Simulation summary

At the DFT-LDA level, YV2Ge2 [I4/mmm, no. 139] (remark: without LO-TO splitting) shows a top zone-centre optical mode of 310 cm⁻¹.
According to HSE, Ba6ZrSe5O3 [Fmm2, no. 42] has a calculated E_g (direct) of 2.813 eV and a hole effective mass m_h* harmonically averaged over directions of 1.409 m_e.
According to MACE-MPA-0 (machine-learned potential), Cd2Hg3STe4 [Cm, no. 8] has an atomic volume of 34.8 A^3/atom.
At the DFT-LDA level, TiPdPtGa [F-43m] shows a lowest zone-center optical phonon frequency (negative if imaginary) of 54.51 cm⁻¹.
At the GGA-PBEsol level, SrHfP2O8 [P-3, no. 147] shows a CBM effective mass of 0.67 m_e.
According to AM05, AlN [Fm-3m] (at 10 GPa) has an atomic volume of 8.0 A^3/atom. Experimentally, AlN (P63mc) at ambient pressure has a volume of 10.43 Å³/atom (diffraction).
At the r2SCAN+rVV10 level, NbCo5 [Cmmm, no. 65] (on the lattice of NbIr5) shows a net magnetization of 1.36 μB/atom.
At the HSE level, Pb4CdSTe4 [R3m] shows a formation enthalpy of -0.46 eV per atom.
At the HSE level, Cd3Hg2S2Te3 [Imm2, no. 44] shows a calculated E_g (direct) of 0.628 eV and a hole effective mass m_h* harmonically averaged over directions of 0.369 m_e.
According to r²SCAN, ordered W2.5Mo0.5Si [P-4m2, no. 115] has a density of electronic states g(E) within roughly 0.2 eV on either side of the Fermi level of 0.421 states/eV per atom.
At the M08-HX level, Zn5NiO6 [C2/m, no. 12] (+4.5% shear strain between [100] and [010]) shows a calculated electronic band gap of 6.77 eV.
According to GGA-PBEsol, Cu2BeSiS3Se [Cm, no. 8] (remark: without LO-TO splitting) has a top zone-centre optical mode of 558 cm⁻¹.